Calculated properties

Ge2BiSbSe5 (Cm), +1% uniaxial strain along [100], other dimensions held by r²SCAN → computed energy band gap 0.3 eV
Sn3Ge3Pb4 (R3m) by r²SCAN → electronic density of states near the Fermi level (within about 0.2 eV) 0.153 states/eV per atom
Zr2Cd3 (P4/nmm) by GGA-PBEsol → bulk modulus B 90 GPa
Mg2GeO4 (magnesium orthogermanate) (Imma), external pressure of 12 GPa by r²SCAN → average volume per atom 10 Å³/atom [expt.: Mg2GeO4 (Fd-3m) at ambient pressure: volume 10.01 Å³/atom (diffraction)]
HfPdZn2 (P4/mmm) by r²SCAN (remark: without LO-TO splitting) → ω_max(Γ) 195 cm-1
CoSi2 (cobalt disilicide) (P4/mmm) by r2SCAN+SOC → magnetic moment per atom 0.2 Bohr magnetons per atom
NbCuNi6 (Cmmm) by AM05 → electronic density of states near the Fermi level (within about 0.2 eV) 1.070 states/eV per atom
ZnRh2In (Fm-3m) by TM (remark: doubtful) → average Fermi velocity 6.778 10⁵ m/s
LaIrCu (Imma) by r²SCAN → formation energy -0.5 eV atom⁻¹
Mg2PbGeP4 (I-4), in the Mg2PbGeAs4 lattice by r²SCAN → mean nearest-neighbour distance 2.500 Å, average nearest-neighbor distance at the 4-coordinate P site 2.600 Å
HfSnS3Te (P3m1) by SCAN+rVV10 → average volume per atom 25 Å³/atom
Zn2Mg2SeTe3 (R3m) by HSE → computed lowest direct bandgap 2.409 eV